monoclinic InSbSe3 [C2/m] by PBE+D3(BJ) => calculated E_gap 0.00 eV; vs measured: InSbSe3 (α, orthorhombic): band gap 1.1 eV
2H-tungsten ditelluride [P6_3/mmc], ultrathin sheet, 4L by HSE06@PBE (remark: doubtful: the step to a band edge, which was taken from another method's bands, may not hold here) => calculated E_gap 1.32 eV; vs measured: WTe2 (1T' monolayer, Pmn21): band gap 0.06 eV (monolayer, film, doped, ARPES)
MgCdZn3S5 [R3m], (11-20) surface, 5.8 Å film by LDA => calculated E_gap 2.44 eV
monoclinic Al2B3P5 [Cm] by HSE06@PBE => calculated E_gap 1.28 eV
monoclinic SrHf5 [P2/m], (110) facet, 5.6 Å thick film by r2SCAN => calculated E_gap 0.00 eV
rhombohedral LaLuCO [R3m], (11-20) facet, 7.1 Å thick film by revPBE+D3(BJ) => calculated E_gap 0.72 eV
rhombohedral ScAlAs2 [R-3m] by WC => calculated E_gap 0.00 eV
tetragonal ZnCd2F2Br4 [I4/mmm] by HSE06 => calculated E_gap 3.22 eV
trigonal Y3C2I [P-3m1], (11-20) facet, 7.5 Å thick film by r2SCAN => calculated E_gap 0.72 eV
strontiofluorite (strontium fluoride), (111) facet, 13.5 Å thick film by PW91 => calculated E_gap 6.31 eV
zinc-blende AlP [F-43m] by HSE06@PBE => calculated E_gap 2.36 eV; vs measured: band gap 2.45 eV (300 K, indirect absorption edge)
trigonal InBN2 [P3m1] by GW (G0W0 from PBE) => calculated E_gap 1.34 eV
monoclinic Tl2Ti2AsPSe10 [Cm], ultrathin sheet, 1 monolayer by HSE06 => calculated E_gap 1.75 eV
monoclinic GaAlO3 [Cm] by HSE06@PBE => calculated E_gap 4.97 eV; vs measured: GaAlO3 (alloy, R-3c): band gap 6.45 eV (film, XPS energy-loss onset)
orthorhombic ordered In0.5Ga0.5S [Pmn2_1], (100) facet, 5.7 Å thick film by WC => calculated E_gap 0.78 eV
rhombohedral ordered Sn0.125Ge0.375Si0.5C [R3m] by PBEsol+D3 => calculated E_gap 1.17 eV